With WC, we obtain for ordered NiGe0.5Si0.5 [No. 11] (remark: doubtful: it includes the strain energy of another functional's geometry) a formation energy per atom of -0.4 eV per atom.

Calculations on Li2Co3NbO8 [No. 186] (-1.2% uniaxial strain along [11-20]) with PET-OMat-S (machine-learned potential) yield an atomic volume of 10 Å³ per atom.

With WC, we obtain for Hf2CoNi3Si4 [No. 21] (-2.25% biaxial strain in the (100) plane) a D(E) averaged from about 0.2 eV below to about 0.2 eV above EF of 0.590 states/eV per atom, a spin polarization around the Fermi energy of -1.92 % and a max. atomic spin moment ms of 0.341 μB.

With PET-OMAD-S (machine-learned potential), we obtain for W2ReO9 [Cmmm] (-0.75% uniaxial strain along [100]) a strain-induced change in total energy of 0.531 meV/atom and a tension-positive uniaxial stress of -1.651 GPa.

With PET-OMAD-S (machine-learned potential), we obtain for Ag3CuSn2 [Immm] an atomic volume of 19 Å³ per atom.

With DFT (PBE), we obtain for Se [No. 148] (remark: doubtful: it includes the strain energy of another functional's geometry) an energy relative to the P3221 phase of 37.23 meV/atom.

Calculations on MoB4 [No. 71] (+1% biaxial strain in the (001) plane) with DFT (PBEsol) yield a maximum first-shell B–neighbour separation r_max of 1.943 Å and an out-of-plane strain ε⊥ for the (001) orientation of -0.194 %.

Calculations on ordered In0.5Ga0.25Al0.25P [No. 115] (-1% biaxial strain in the (001) plane) with DFT-LDA yield a computed minimum direct band gap of 1.140 eV.

With WC, we obtain for NiCu [No. 141] (+0.75% biaxial strain in the (001) plane) a total DOS at the Fermi energy of 1.024 states/eV per atom and an average band velocity magnitude at EF of 1.957 10⁵ m/s.

Calculations on Ga2AlP3 [No. 119] (on the lattice of Ga2AlAs3) with PET-OMAD-S+D3(BJ) (machine-learned potential) yield a G_Hill of 42.12 GPa, a Hill-averaged Young's modulus of 98.84 GPa, a C11 of 113.1 GPa, a C12 of 8.00 GPa, a C13 of 30.09 GPa and a C33 of 91.44 GPa.

Calculations on rock-salt NbC [Fm-3m] with BLYP yield a D(E) averaged from about 0.2 eV below to about 0.2 eV above EF of 0.399 states/eV per atom, an average band velocity magnitude at EF of 7.530 10⁵ m/s, an intraband plasma frequency ωp (isotropic average) of 7.136 eV and a product of resistivity and electron mean free path, averaged over directions of 7.383 10⁻¹⁶ Ω m².

Calculations on Nb2CoInS2 [Pm] with DFT-LDA yield a D(E) averaged from about 0.2 eV below to about 0.2 eV above EF of 0.534 states/eV per atom.

Calculations on InGaAlN3 [No. 8] (+1.2% uniaxial strain along [100]) with DFT (PBE) yield a strain-induced change in total energy of 1.266 meV/atom and a tension-positive uniaxial stress of 2.754 GPa.

With DFT (PBE), we obtain for TaSbO5 [No. 107] (remark: doubtful) a harmonic mean of the directional hole effective masses of 1.498 m0.

Calculations on Sn2Pb3CGe4 [Imm2] with SCAN yield a D(E) averaged from about 0.2 eV below to about 0.2 eV above EF of 0.169 states/eV per atom.

Calculations on diamond-cubic Ge [Fd-3m] with DFT (PBE) yield an atomic volume of 24 Å³ per atom. Experiment gives it a volume of 22.64 Å³/atom (298 K, diffraction).